How well do first-principles methods describe UMn2 (Imma)?

Volume: lab: 15.13 Å³/atom (diffraction) | calculated: r²SCAN 13.9 Å³/atom; PBEsol 13.65 Å³/atom; LDA 13.31 Å³/atom; SevenNet-0 (machine-learned potential) 14.28 Å³/atom